Computed values

When GaP in P6_3mc (at the lattice parameters of GaAs) is calculated with HSE06@PBE, the calculated direct gap E_g,dir is 1.657 eV. As measured, GaP (wurtzite, P63mc) has a band gap of 2.13 eV (nanostructure, 4 K).

We ran r2SCAN meta-GGA on RuCu in R-3m and found that its calculated bandgap is 0.00 eV.

When YInN2 in C2/m (C2/m order) is calculated with GGA-PBEsol, the atomic volume is 13.5 Å^3/atom.

When Ba2CuTeSe6 in I4/m is calculated with GGA-PBEsol, the atomic volume is 27.7 Å^3/atom.

When GeSi2N4 in P2_1/m is calculated with GFN1-xTB (tight binding), the atomic volume is 11.8 Å^3/atom.

When a 2D slab of MoSeTe (+1% in-plane biaxial strain) is calculated with GGA-PBEsol (remark: doubtful), the ionisation energy is 5.58 eV.

We ran GGA-PBEsol on BaSr2S3 in P-3m1 and found that its minimum optical phonon frequency ω_min at the Γ point (imaginary modes negative) is 75.19 cm-1 and its average ε_∞ is 4.956.

When MgCd2Se3 in P2_1 (uniaxial [010] strain of -0.5%) is calculated with r2SCAN meta-GGA, the effective mass of electrons is 0.15 m_e.

When Sn in Fd-3m (at 8 GPa) is calculated with GFN1-xTB (tight binding), the K_0 is 92 GPa. Measurements on Sn (diamond cubic (alpha), Fd-3m) at ambient pressure find a bulk modulus of 43 GPa.

When RbYTiO4 in I4mm is calculated with GGA-PBE (remark: doubtful: it includes the strain energy of another functional's geometry), the enthalpy of formation is -2.79 eV per atom.

We ran AM05 on ScTaPt2 in Amm2 (remark: doubtful: it includes the strain energy of another functional's geometry) and found that its enthalpy of formation is -0.84 eV per atom.

When RuCo2Si6 in P-3m1 is calculated with MACE-MPA-0 (machine-learned potential), the second-order elastic constant C44 is 46.84 GPa.